Calculated properties

DFT (r2SCAN) predicts that the Au1 In1 Se2(211) surface in I-42d (remark: perhaps lowered by a distortion) has a surface energy of 0.20 J/m2.

When Cu1 Ge1 In1 Se4 (tetragonal) is measured, the band gap is 1.26 eV. hybrid DFT (HSE06) gives Cu1 Ge1 In1 Se4 in I-4 a calculated least direct gap of 1.73 eV and a calculated band gap with spin-orbit coupling of 1.62 eV.

Experiment gives Sb2 Te3 (R-3m) a volume of 31.24 Å³/atom (diffraction). r²SCAN+rVV10 gives Sb2 Te3 in P-3m1 a volume of 33.4 Å³/atom.

r²SCAN+rVV10 predicts that Nb3AlC2 in P63/mmc has a magnetic moment of 0.00 μB/atom.

r²SCAN+rVV10 gives Sc8FeCu2 in C2/m a formation energy of -0.10 eV/atom.

DFT (r2SCAN) predicts that the Ca1 Ga4(101) surface in I4/mmm has a work function of 3.28 eV.

r²SCANh gives chalcopyrite CuGaSe2 in I-42d a magnetic moment of 0.00 μB/atom.

DFT (r2SCAN) gives a neutral O vacancy in alpha-MnMoO4 (oxygen-rich environment) a formation energy of 4.96 eV.

DFT (r2SCAN) predicts that Ga6 Sc5 Zr5 in Amm2 has a volume of 20.4 Å³/atom.

DFT (r2SCAN) gives Sr4BiV6MoO22 in P1 a shear modulus of 36 GPa and a Young's modulus of 93 GPa.

DFT (r2SCAN) predicts that the La3 Ru2 Sn3(010) surface in Cmcm has a work function of 2.72 eV.

DFT (r2SCAN) predicts that the alpha-FeSi2(101) surface has a surface energy of 1.67 J/m2.

r²SCAN+rVV10 predicts that Cu1 Te2 Tl1 in I-42d has a volume of 30.8 Å³/atom.

the study of a defect (r²SCAN, against HSE06's band edges, with one trapped carrier's self-interaction removed) predicts that a Ti substitutional on Ge in Ba1 Ge4 O9 in P321 has a defect's formation energy in mid-gap, under the growth that favours it of 0.12 eV.

r²SCAN+rVV10 predicts that the Cl4 Cu1 Li1(001) surface in P2_1/c has an ionization potential of 7.94 eV.

hybrid DFT (HSE06) gives Sr4Zr3O10 in Pbca a calculated least direct gap of 5.37 eV and a calculated band gap with spin-orbit coupling of 5.31 eV.

r²SCAN+rVV10 gives the Mo3 Se4(3-1-21) surface in R-3 a surface energy of 0.61 J/m2.

r²SCAN+rVV10 gives a neutral Mg vacancy in Ba1 Mg2 Sb2 in P-3m1 a change of the net moment by a vacancy of 1.21 μB.

DFT (r2SCAN) predicts that Co6Al19 in C2/m has a mean energy of a set of vacancies of 0.34 eV.

DFT (r2SCAN) gives Al2 Tc1 in Cmcm a largest atomic moment of 0.42 μB, a magnetisation of 0.00 T, a size of the spin polarisation at Fermi level of 0.00 % and a lead of parallel spins over the best other order of -15.8 meV per magnetic atom.

DFT (r2SCAN) predicts that the Fe4 Mn1(110) surface in Fmmm has a work function of 4.02 eV.

r²SCAN0 gives Sr6HfO8 in Fm-3m (remark: without LO-TO splitting) a highest zone-center phonon of 604 cm-1.

r²SCAN+rVV10 gives Au1 In31 S16 Sn16 in P1 a volume of 30.3 Å³/atom.

a search for surface states (r²SCAN+rVV10) gives hexagonal InGaO3 in P63/mmc a calculated reach of empty surface states into the gap of 0.17 eV, a calculated reach of filled surface states into the gap of 0.57 eV and a calculated part of the gap that surface states fill of 0.74 eV.